Simulation summary

Formula	Method	Bulk modulus [GPa]	experiment
alpha-GeTe	r2SCAN, Reuss's bound, as under hydrostatic pressure	27	bulk modulus 36.7 GPa (resonant ultrasound spectroscopy at room temperature)